First-principles data

According to DFT-LDA, Sc3Zr in P4/mmm has an elastic constant C13 of 55.53 GPa, an elastic constant C33 of 92.97 GPa, an elastic constant C44 of 44.21 GPa, a Poisson's ratio (Hill average) of 0.300, a longitudinal speed of sound in a polycrystal of 5.079 km/s and a transverse speed of sound in a polycrystal of 2.717 km/s.

According to r2SCAN meta-GGA, PbGaAlS4 in P4/nbm has an energy of formation of -0.98 eV per atom.

According to DFT (PBEsol), rock salt cadmium monoxide (uniaxially strained by -0.8% along [001]) has a density of states within about 0.2 eV of the Fermi level of 0.211 states/eV per atom, a mean Fermi velocity of 2.304 10⁵ m/s, an energy relative to the unstrained cell of 0.362 meV/atom and a uniaxial stress, positive in tension of -1.135 GPa.

At the r2SCAN meta-GGA level, WRu3 in Pmm2 shows a computed band gap of 0.00 eV.

According to SevenNet-0+D3(BJ) (machine-learned potential), LaSeCl in F-43m has a bulk modulus of 61 GPa.

At the DFT (PBEsol) level, ScTlS2 in R-3m shows an energy of formation of -1.40 eV per atom.

According to HSE12s, MgTiPtPd in F-43m has a volume of 15.5 Å³ per atom.

According to BEEF-vdW, KAuSe2 in P4/mbm (-1% isotropic strain within the (100) plane) has a lowest optical phonon at the zone centre (negative if imaginary) of 19.50 cm⁻¹.

According to SevenNet-0 (machine-learned potential), CoPt3O6 in Cmmm (remark: not the ground state) has a volume of 11.6 Å³ per atom.

At the PET-OMAD-S (machine-learned potential) level, gallium orthoniobate (GaNbO4) in I-4 shows a bulk modulus of 90 GPa.

According to PET-MAD-S 1.6 (machine-learned potential), WNb6Pd in I4/mmm has a shear modulus (Hill average) of 48.52 GPa, a Young's modulus (Hill average) of 131.4 GPa, an elastic constant C11 of 230.6 GPa, an elastic constant C12 of 114.5 GPa, an elastic constant C13 of 115.0 GPa and an elastic constant C33 of 206.7 GPa.

According to optB86b-vdW, Mo3N2 in R-3c has a volume of 11.3 Å³ per atom.

At the HSE06+D3 level, IBr3 in P-1 (at 1 GPa) shows a lattice constant a of 5.604 Å, a lattice constant b of 6.076 Å, a lattice constant c of 8.618 Å, a density of 4.498 g/cm³, a mean distance to the nearest neighbour of 2.601 Å and a shortest distance from Br to its first shell of neighbours of 2.511 Å.

According to GFN1-xTB (tight binding), B2PN in P-4m2 has a transverse speed of sound in a polycrystal of 7.823 km/s and an elastic Debye temperature of 1240 K.

According to BEEF-vdW, SnHfSSe3 in P3m1 has a volume of 27.6 Å³ per atom.

According to HSE06 hybrid DFT, InSb3N2As2 in P3m1 has a computed smallest direct gap of 0.850 eV and a hole mass (harmonic mean over directions) of 0.208 m_e.

At the DFT (PBEsol) level, K2AsF5 in I4mm shows an elastic constant C33 of 33.15 GPa, an elastic constant C44 of 5.71 GPa, a longitudinal speed of sound in a polycrystal of 3.196 km/s, a transverse speed of sound in a polycrystal of 1.610 km/s and an elastic Debye temperature of 208.9 K.

As measured, unstrained Y2O3 (Ia-3) has a highest zone-centre phonon of 592 cm⁻¹ (powder, Raman). According to SevenNet-0+D3(BJ) (machine-learned potential), monoclinic Y2O3 in C2/m (+0.75% uniaxial strain along [100]) (remark: without LO-TO splitting) has a top optical phonon of 593 cm⁻¹.

At the r2SCAN meta-GGA level, W4Ag in I4/mmm shows a volume of 16.2 Å³ per atom.

At the optB88-vdW level, HfScCo in Ima2 (remark: doubtful: it includes the strain energy of another functional's geometry) shows an energy of mixing from Sc2Co and Hf2Co in the I4/mcm structure of 23.44 meV/atom.

Measurements on CaS (NaCl structure, Fm-3m) find a band gap of 4.43 eV (2 K, indirect, X-Gamma). According to MS1, calcium monosulfide (CaS) in R3m has a computed band gap of 3.18 eV.

In the lab, ZrO2 (Fm-3m) shows a volume of 10.99 Å³/atom (diffraction). According to r2SCAN meta-GGA, cubic zirconium oxide has a volume of 11.0 Å³ per atom.

At the GFN1-xTB (tight binding) level, Ge2Si2C in R3m (+1.2% isotropic strain within the (0001) plane) shows a density of states within about 0.2 eV of the Fermi level of 0.065 states/eV per atom, an energy relative to the unstrained cell of 2.792 meV/atom and a mean in-plane stress, positive in tension of 2.163 GPa.

At the HSE06 hybrid DFT level, VPdNi2Ge2 in P4mm (at 15 GPa) shows a computed band gap of 0.00 eV.